Simulation summary

tungsten oxytetrachloride [I4, No. 79] was studied in r2SCAN+rVV10, where its V/N equals 23.1 A^3/atom. In the lab, it shows a volume of 23.94 Å³/atom (diffraction). Within r2SCAN meta-GGA, Ca4Cl5F3 [Pm, No. 6] is found to have a V/N of 19.6 A^3/atom. Within DFT (PBEsol), InBiS2 [R-3m, No. 166] is found to have a V/N of 24.8 A^3/atom. Within DFT (PBEsol), GaBN2 [P-4m2, No. 115] is found to have a V/N of 8.4 A^3/atom. K2CdThTeS3 [Pm, No. 6] was studied in DFT (PBEsol), where its V/N equals 28.8 A^3/atom. KRhSe2 [R3m, No. 160] was studied in rev-vdW-DF2, where its V/N equals 23.4 A^3/atom. TlCuHfSe3 [Cmcm, No. 63] was studied in PET-OMAD-S (machine-learned potential), where its V/N equals 22.7 A^3/atom. Within DFT-LDA, V [Im-3m] is found to have a V/N of 12.6 A^3/atom. In experiments on it, the volume is 13.85 Å³/atom (300 K, diffraction). Within MACE-MPA-0 (machine-learned potential), Rh5Cu [P4/mmm, No. 123] (at 4 GPa) is found to have a V/N of 13.6 A^3/atom. Ba2Mg2SeS3 [Pmm2] (+2% uniaxial strain along [001]) was studied in DFT (PBEsol), where its V/N equals 25.7 A^3/atom. Within WC, GaAl2BSb4 [Pmm2, No. 25] is found to have a V/N of 25.8 A^3/atom. Pd7In [I4/mmm, No. 139] was studied in AM05, where its V/N equals 15.0 A^3/atom.